First-principles data

crystal, symmetry, case, functional, result, measured
half-Heusler ScPdSb, F-43m, -, HSE06, calculated band-gap energy 0.50 eV, band gap = 0.23 eV
ditantalum silicide (Ta2Si), I4/mcm, at 16 GPa, PBEsol, calculated band-gap energy 0.00 eV, "Ta2Si (I4/mcm) at ambient pressure: band gap = 0 eV (metallic, no gap)"
HfTaCN, P3m1, -, PBEsol, atomic volume 11.2 Å³/atom, -
silver (Ag), -, "-3% biaxial strain in the (001) plane, other dimensions held", EAM (force field), total energy per atom referenced to zero strain 23.37 meV atom⁻¹; direction-averaged in-plane stress σ_ip (positive for tension) -7.902 GPa, -
AlGaN3Sc, P3m1, -, r²SCAN+rVV10, calculated lowest direct band-gap energy E_dir 2.481 eV, -
CaMg2Sb2, P-3m1, -, r²SCAN, calculated band-gap energy 1.09 eV, -
TiTaGe2, P4/mmm, -, PBEsol, frequency of the lowest Γ-point optical mode (negative values denote imaginary frequencies) 52.94 cm^-1, -
aluminum arsenide (AlAs), -, -, PBEsol+D3, effective mass of electrons 0.30 m_0, electron mass = 0.71 m_e (low temperature)